Calculated properties

Crystal	Space group	Case	Functional	Remark	Result	expt.
hexagonal GaS	-	-	PBEsol+D3	-	calculated minimum direct band gap 1.591 eV	smallest direct gap = 2.79 eV (powder, diffuse reflectance)
In2GaAlO6	R3, rhombohedral	-1% uniaxial strain along [0001]	SevenNet-l3i5 (machine-learned potential)	-	elastic strain energy 0.679 meV per atom; σ_uniaxial (tensile > 0) -1.955 GPa	-
ZrTiPb2	Pmma	+3% uniaxial strain along [100], other dimensions held	LAK	-	electronic DOS in a window of about ±0.2 eV centered on the Fermi energy 0.401 states/eV per atom	-
Ru2CB	R-3m, rhombohedral	-	PBE	doubtful: it includes the strain energy of another functional's geometry	E_form 0.4 eV atom⁻¹	-
Ru5Rh	Pmm2	+4.5% uniaxial strain along [100], other dimensions held	PBE	-	avg. NN distance rNN 2.659 Å; shortest center-to-vertex distance in the Ru coordination polyhedron 2.646 Å; distance from ruthenium to the furthest atom in its first coordination sphere 2.845 Å	-
Ni2ZnTi	Fm-3m	-	PET-OMat-S (machine-learned potential)	-	V/N 13 Å^3/atom	-
CaCl2	Pnnm	on the lattice of CaBr2	PBE0	-	calculated VBM–CBM gap 7.3 eV	unstrained CaCl2 (Pnnm): band gap = 10.5 eV (single crystal, XPS and quantum yield)
HfZrS2Se2	Cm	+1.5% uniaxial strain along [001]	PBE+D3(BJ)	-	conduction-band effective mass 0.49 m₀	-
BiTeCl	-	atomically thin sheet	PET-MAD-S 1.6 (machine-learned potential)	-	E_form -0.5 eV atom⁻¹	-
AlInSb2	P-4m2, tetragonal	+1.5% uniaxial strain along [001], other dimensions held	revPBE+D3(BJ)	-	calculated VBM–CBM gap 0.6 eV	-
TiSiO4	P2	+1.5% uniaxial strain along [010]	SevenNet-0 (machine-learned potential)	-	V/N 17 Å^3/atom	-
La2MoO6	I-42m, tetragonal	-	PBEsol	doubtful	harmonic mean of the directional hole effective masses 2.198 m₀	-
MnCoNi6	P4/mmm, tetragonal	+3% biaxial strain in the (001) plane	MACE-MPA-0 (machine-learned potential)	-	V/N 11 Å^3/atom	-
In2O	Pn-3m, cubic	-	PET-OMAD-S (machine-learned potential)	-	elastic tensor component C11 75.56 GPa; elastic tensor component C12 48.73 GPa; elastic tensor component C44 -27.32 GPa	-
In2Al4NSb5	P3m1, trigonal	at 6 GPa	LDA	-	electronic DOS in a window of about ±0.4 eV centered on the Fermi energy 0.151 states/eV per atom	-
black As	-	at 1 GPa	PBE+D3(BJ)	-	distance from arsenic to the furthest atom in its first coordination sphere 2.509 Å; change in cell volume -2.642 %	-